TM gives Bi2AsTe (space group R-3m) a volume of 29.1 Å³/atom. r²SCAN+rVV10 predicts that CuSn3O4 (space group P4mm, tetragonal) (biaxially strained by +2% in the (001) plane, cell otherwise fixed) has a mean distance to the nearest neighbour of 2.135 Å, a shortest distance from Cu to its first shell of neighbours of 1.959 Å and a longest distance from Cu to its first shell of neighbours of 1.967 Å. PET-OMat-S+D3(BJ) (machine-learned potential) gives CsAu (space group Pm-3m) (at 4 GPa) a volume of 31.7 Å³/atom. Experiment gives CsAu (Pm-3m) at ambient pressure a volume of 38.60 Å³/atom (293 K, diffraction). LDA gives C4H4N8O2 (space group P2_1/c, monoclinic) a calculated band gap of 2.14 eV. PBEsol+D3 predicts that K3Cl2Br (space group P-3m1, trigonal) has a formation energy of -2.22 eV/atom. HSE06+D3 predicts that C5FeO5 (space group C2/c, monoclinic) (biaxial ε_∥ = +2%, (001) plane) has a calculated band gap of 4.90 eV. GGA-PBEsol predicts that Sr2CuNi3P4 (space group P-4m2, tetragonal) has a volume of 15.2 Å³/atom. LDA gives MoCo2Pt (space group I4/mmm) (at 5 GPa) a density of states within about 0.4 eV of the Fermi level of 1.257 states/eV per atom and a largest spin moment on one atom of 0.402 μB.